In the lab, unstrained WO3 (P21/c) shows a volume of 13.24 Å³/atom (diffraction).
Q: What does DFT (PBE) give for tungstic oxide (WO3) (Pm-3m, cubic) (uniaxial strain ∥ [001]: -1%)?
A: The mean atomic volume is 13.9 Å3/atom.

As measured, YbSe (Fm-3m) has a volume of 22.67 Å³/atom (diffraction).
Q: What does DFT (r2SCAN) give for rock-salt YbSe (Fm-3m)?
A: The mean atomic volume is 24.7 Å3/atom.

Task: estimate the DFT (PBEsol) result for ordered W0.8Mo0.2C (Cm, monoclinic) (uniaxial strain ∥ [010]: -3%).
Answer: mean atomic volume 10.1 Å3/atom

Measurements on unstrained SiO2 (P212121) find a volume of 15.57 Å³/atom (diffraction).
Task: estimate the Vashishta (force field) result for silicon dioxide (SiO2) (P2_12_12_1, orthorhombic) (+1.5% biaxial strain parallel to (100)).
Answer: mean atomic volume 13.8 Å3/atom

Task: estimate the DFT (PBEsol) result for In5AlN6 (Cm, monoclinic) (uniaxial strain ∥ [100]: +2.25%).
Answer: mean atomic volume 14.7 Å3/atom

Q: What does DFT (PBEsol) give for W6Mo (Fmmm) (+2% biaxial strain in the (010) plane)?
A: The mean atomic volume is 16.0 Å3/atom.

Q: What does rev-vdW-DF2 give for Ga3Al2InN6 (P31m, trigonal)?
A: The mean atomic volume is 12.0 Å3/atom.

Experimentally, CaZn2Sb2 (P-3m1) has a volume of 25.50 Å³/atom (diffraction).
Task: estimate the DFT (PBE) result for CaZn2Sb2 (P-3m1, trigonal).
Answer: mean atomic volume 26.4 Å3/atom

Q: What does DFT (r2SCAN) give for ScAu2 (I4/mmm, tetragonal)?
A: The mean atomic volume is 18.4 Å3/atom.

Q: What does rigid-ion Morse (force field) give for MgZn5O6 (Cm, monoclinic) (+0.8% biaxial strain parallel to (001))?
A: The mean atomic volume is 11.8 Å3/atom.

Task: estimate the MACE-MPA-0 (machine-learned potential) result for Lu2PBi (R-3m, rhombohedral).
Answer: mean atomic volume 24.9 Å3/atom

In the lab, GeO2 (P42/mnm) at ambient pressure shows a volume of 9.22 Å³/atom (diffraction).
Q: What does rigid-ion Morse (force field) give for β-quartz germanium oxide (P6_222, hexagonal) (pressurized to 6 GPa)?
A: The mean atomic volume is 16.3 Å3/atom.

Task: estimate the DFT (PBE) result for FePtCo (P3m1).
Answer: mean atomic volume 13.2 Å3/atom

Experimentally, unstrained NiAl (Pm-3m) has a volume of 11.96 Å³/atom (diffraction).
Q: What does EAM (force field) give for B2 nickel monoaluminide (Pm-3m, cubic) (-0.75% biaxial strain parallel to (001))?
A: The mean atomic volume is 11.3 Å3/atom.

Q: What does DFT (r2SCAN) give for PtCu3 (Pm-3m)?
A: The mean atomic volume is 12.6 Å3/atom.

As measured, SrZrO3 (Pnma) has a volume of 13.79 Å³/atom (diffraction).
Q: What does DFT (r2SCAN) give for tetragonal SrZrO3 (I4/mcm)?
A: The mean atomic volume is 13.9 Å3/atom.